DFT results

Compound, Space group, System, Functional, Remark, Result, experiment
Ga2TeSe, Ima2, "+3% biaxial strain in the (001) plane, other dimensions held", GW (G₀W₀@HSE06), -, computed E_gap 0.89 eV, "GaTe0.5Se0.5 (alloy, monoclinic, C2/m): band gap 1.8 eV (nanostructure, photoluminescence)"
SrNi2P2, I4/mmm, -, SevenNet-l3i5 (machine-learned potential), -, elastic stiffness constant C44 23.28 GPa; Poisson's ratio (Hill) 0.321; polycrystalline longitudinal sound velocity 4.187 km/s; shear sound speed (polycrystalline) 2.150 km/s; elastic-constant Debye temperature T_D 279.5 K, "SrNi2P2 (Immm): Debye temperature 348 K (calorimetric, specific heat)"
Ti4RuAu, P4/mmm, +3.6% uniaxial strain along [001], MS-PBEl, -, mean atomic volume 16.3 A^3/atom, -
Pd4Ge, P4/nbm, keeping the Au4Ge lattice, HSE06, doubtful, density of states N(E) averaged over approximately E_F ± 0.2 eV 0.295 states/eV per atom, -